DFT results

Crystal & Space group & Theory & Theoretical E$_g$ [eV] & experimental value \\
\hline
SrSi$_2$B$_2$O$_8$ & Pnma, no. 62 & HSE06 & 7.46 & - \\
SrCa3O4 & Cmmm & r2SCANh & 4.84 & - \\
AgTaF6 & P42/mcm & r2SCAN+rVV10 & 3.85 & - \\
ordered Mg$_{0.5}$Hg$_{0.5}$SnAs$_2$ & I$\bar{4}$, no. 82 & HSE06 & 0.46 & - \\
MnZnS$_2$ & P3m1, no. 156 & r²SCAN & 2.39 & - \\
Sn5Te6 & C2/m & r2SCAN+rVV10 & 0.00 & - \\
SrBi2O6 & P-31m & GW (G0W0 from r2SCAN) & 3.10 & band gap = 1.93 eV (PbSb2O6 type) \\
V$_2$AgO$_6$ & P$\bar{1}$, no. 2 & HSE06 & 1.92 & - \\
barium arsenate (Ba$_3$(AsO$_4$)$_2$) & R$\bar{3}$m, no. 166 & HSE06 & 6.37 & - \\
alpha-lithium magnesium nitride & F$\bar{4}$3m, no. 216 & HSE06 & 3.53 & LiMgN (alloy, Fm-3m): band gap = 3.3 eV \\
osarsite (OsAsS) & - & HSE06 & 1.91 & optical gap = 1.3 eV (298 K, approximate, diffuse reflectance) \\
InAsS & Pnma, no. 62 & HSE06 & 1.60 & - \\
wurtz-stannite copper zinc silicon sulfide & - & HSE06 & 2.64 & band gap = 3.04 eV (orthorhombic, wurtzite-derived) \\
AgMnAs2O7 & C2 & HSE06 & 1.84 & - \\
MnZn$_3$S$_4$ & I$\bar{4}$2m, no. 121 & r²SCAN & 2.49 & - \\
ordered CdTe$_{0.25}$Se$_{0.25}$S$_{0.5}$ & I$\bar{4}$, no. 82 & GW (G0W0 from HSE06) & 2.10 & - \\
V$_6$SnO$_{12}$ & P$\bar{1}$, no. 2 & r2SCAN+U & 0.35 & - \\
In$_2$AuPd$_2$ & Cmc2$_1$, no. 36 & HSE06 & 0.00 & - \\
Ni$_2$CoTi & Amm2, no. 38 & r²SCAN & 0.00 & - \\
(C$_4$H$_4$N$_2$)(C$_2$I$_2$) & P$\bar{1}$, no. 2 & r2SCAN+rVV10 & 2.49 & - \\
GaZn$_2$NaSe$_4$ & I$\bar{4}$2m, no. 121 & HSE06 & 2.43 & - \\
Mg2CoCr3S8 & R-3m & HSE06 & 1.98 & - \\
Al$_2$Mg$_3$Se$_6$ & R$\bar{3}$m, no. 166 & HSE06 & 2.13 & - \\
ordered CaZr$_{0.5}$Ti$_{0.5}$SiO$_5$ & P$\bar{1}$, no. 2 & HSE06 & 5.02 & - \\